With WC, we obtain for zinc silicon nitride (space group R3m) a mean electron mass of 0.22 m_e.
With GGA-PBEsol, we obtain for gallium(III) nitride (space group P6₃/mmc) a mean electronic relative permittivity of 8.848 and a long-wavelength refractive index (mean over directions) of 2.975. When GaN (P63mc) is measured, the refractive index is 2.33. When GaN (wurtzite, P63mc) is measured, the electronic permittivity is 5.35 (high-frequency).
Calculations on KLaTi₂O₆ (space group Pmm2) with SevenNet-0 (machine-learned potential) yield a shear modulus (Hill average) of 68.44 GPa, a Young's modulus (Hill average) of 170.7 GPa, a Poisson's ratio (Hill average) of 0.247, a longitudinal speed of sound in a polycrystal of 6.404 km/s, a transverse speed of sound in a polycrystal of 3.713 km/s and an elastic Debye temperature of 530.5 K.
With PBE0@PBE, we obtain for CdZn₃O₄ (space group Cm) a calculated band gap of 2.71 eV. Experiment gives CdZn3O4 (alloy, P63mc) a band gap of 2.46 eV (film, near-band-edge luminescence).
Calculations on platinum monogermanide (space group F4̄3m) with GGA-PBEsol yield a volume of 21.4 Å³/atom. Measurements on PtGe (Pnma) find a volume of 16.14 Å³/atom (diffraction).
Calculations on lithium hexafluoroniobate (space group R3̄) with PBE0@PBE yield a calculated band gap of 8.88 eV.
Calculations on A-type lanthanum(III) oxide (uniaxial [11̄00] strain of -1.5%) with GGA-PBE yield a calculated band gap of 3.84 eV. Experiment gives unstrained La2O3 (P-3m1) a band gap of 5.4 eV (single crystal, optical absorption edge).
With SevenNet-0 (machine-learned potential), we obtain for magnesium metasilicate (space group Cm) (-1.5% (100) biaxial strain) (remark: doubtful: it relaxed to a cell whose proportions differ from the given one's by over 8%) an energy relative to the unstrained cell of 3.301 meV/atom and a mean in-plane stress, positive in tension of -3.333 GPa.